DFT results

When Sn2Ba3 in P43212, no. 96 (uniaxial strain ∥ [001]: -0.5%) is calculated with PET-MAD-S 1.6 (machine-learned potential), the volume is 39.5 Å³ per atom.
We ran GFN1-xTB (tight binding) on FeSi-type cobalt monosilicide (under biaxial strain of -0.5% in the (001) plane) and found that its volume is 11.4 Å³ per atom.
When Bi2AuTl in P4/mmm, no. 123 is calculated with PBEsol, the volume is 26.1 Å³ per atom.
We ran r²SCAN+D3(BJ) on Zn3In2S6 in P3m1 and found that its volume is 21.2 Å³ per atom. Experimentally, it has a volume of 22.29 Å³/atom (diffraction).
We ran PBE+D3(BJ) on Ga3In3S2Se4 in Cm, no. 8 (under biaxial strain of -0.75% in the (001) plane) and found that its volume is 25.4 Å³ per atom.
We ran LDA on InAlPI in P4mm and found that its volume is 25.9 Å³ per atom.
When IrLaSi3 in I4mm, no. 107 (under biaxial strain of -1.5% in the (110) plane) is calculated with r2SCAN, the volume is 17.8 Å³ per atom. As measured, unstrained IrLaSi3 (I4mm) has a volume of 17.99 Å³/atom (diffraction).
We ran SevenNet-l3i5 (machine-learned potential) on Hf2LaNaO6 in Amm2, no. 38 (Amm2 symmetry before relaxation) and found that its volume is 14.0 Å³ per atom.
When In2Cu3ScO6 in C2/m, no. 12 is calculated with r2SCAN, the volume is 13.4 Å³ per atom.
We ran LDA on caesium calcium hydride in Pm-3m, no. 221 (under biaxial strain of +2% in the (111) plane) and found that its volume is 18.4 Å³ per atom.
When AlGa4InSb6 in Cm, no. 8 (under biaxial strain of -3% in the (001) plane) is calculated with PBE, the volume is 29.9 Å³ per atom.
We ran EAM (force field) on wolfram in P63/mmc, no. 194 and found that its volume is 14.5 Å³ per atom. Experiment gives W (Im-3m) a volume of 15.85 Å³/atom (298 K, diffraction).
We ran PBE on In2PSb in Pmn21 and found that its volume is 31.1 Å³ per atom.
When Al3Ga5Se8 in P3m1, no. 156 (under biaxial strain of +1% in the (0001) plane) is calculated with PET-OMat-S+D3(BJ) (machine-learned potential), the volume is 24.8 Å³ per atom.
When TiHfSe4 in I41/amd, no. 141 is calculated with MACE-MPA-0+D3(BJ) (machine-learned potential), the volume is 25.8 Å³ per atom.
When Al2YScO6 in P-3m1, no. 164 is calculated with PET-OMat-S (machine-learned potential), the volume is 11.3 Å³ per atom.
When ScInN2 in P3m1 is calculated with PBE, the volume is 15.1 Å³ per atom.
When Ta2InLuO8 in P2, no. 3 (under biaxial strain of -1.5% in the (001) plane) is calculated with PET-OMat-S+D3(BJ) (machine-learned potential), the volume is 12.2 Å³ per atom.
When Ge3Sn3C2 in R3m, no. 160 is calculated with PET-OMat-S (machine-learned potential), the volume is 20.5 Å³ per atom.
When SnTa3S6 in P63/mcm, no. 193 is calculated with PBEsol, the volume is 20.6 Å³ per atom.
We ran PBEsol on PbLa2S4 in I-42d, no. 122 (under biaxial strain of -2.4% in the (110) plane) and found that its volume is 22.8 Å³ per atom.
We ran PET-MAD-S 1.6 (machine-learned potential) on Hf2CaSrO6 in P4/mmm, no. 123 (at 6 GPa) and found that its volume is 13.3 Å³ per atom.
When simple cubic elemental bismuth (initial structure: P21/m) is calculated with PBEsol, the volume is 33.5 Å³ per atom. In the lab, Bi (R-3m) shows a volume of 34.99 Å³/atom (4 K, diffraction).
We ran PBE on lead zirconate titanate 50/50 in P4mm, no. 99 (uniaxial strain ∥ [110]: +1%) and found that its volume is 14.2 Å³ per atom.
When Ba8Sb4OH2 in I4/mmm, no. 139 (under biaxial strain of -1.2% in the (001) plane) is calculated with PET-OMat-S (machine-learned potential), the volume is 34.5 Å³ per atom.
We ran r²SCAN+rVV10 on tetrataenite (FeNi) and found that its volume is 11.1 Å³ per atom. As measured, it has a volume of 11.49 Å³/atom (diffraction).
We ran PET-MAD-S 1.6 (machine-learned potential) on WC-type niobium mononitride and found that its volume is 11.0 Å³ per atom. In experiments on it, the volume is 10.44 Å³/atom (diffraction).
When AlGaSb2 in Cm, no. 8 (under biaxial strain of +0.8% in the (001) plane) is calculated with PET-MAD-S 1.6 (machine-learned potential), the volume is 29.5 Å³ per atom.
When Zr2Nb3C2N3 in Cm is calculated with PBEsol, the volume is 11.3 Å³ per atom.
When Cd2Zn3S5 in R3m (-1% biaxial strain in the (11-20) plane) is calculated with PET-OMat-S+D3(BJ) (machine-learned potential), the volume is 21.4 Å³ per atom.
When Ti5Pt5Ge3Si2 in R3m (+2.4% biaxial strain in the (0001) plane) is calculated with SevenNet-0 (machine-learned potential), the volume is 17.8 Å³ per atom.
We ran PET-OMAD-S+D3(BJ) (machine-learned potential) on cubic barium titanium oxide and found that its volume is 12.3 Å³ per atom. In experiments on BaTiO3 (Pm-3m), the volume is 12.87 Å³/atom (diffraction).